MACE-MPA-0 (machine-learned potential) gives ZrCu2Au (Fm-3m, no. 225) (remark: without LO-TO splitting) a maximum zone-center phonon frequency (no LO-TO splitting) of 178 cm^-1.
HSE06@PBE gives GaAlO3 (Cm) (+0.8% biaxial strain in the (001) plane) a computed energy band gap of 4.67 eV. In experiments on GaAlO3 (alloy, R-3c), the band gap is 6.45 eV (film, XPS energy-loss onset).
PET-OMAD-S (machine-learned potential) predicts that CuPt-ordered InP0.5As0.5 (R3m, no. 160) (-1% uniaxial strain along [0001]) has a lowest optical-branch frequency at the BZ center (negative for an imaginary mode) of 45.80 cm^-1.
PBE+D3(BJ) predicts that SnPd2Te4Se2 (P3m1, no. 156) has a D_calc of 7.661 g/cm3, an average distance from each atom to its closest neighbor of 2.743 Å, a cell parameter a of 4.015 Å, a c-axis lattice parameter of 15.53 Å and an avg. NN distance at the Sn site (6 neighbors) of 2.976 Å.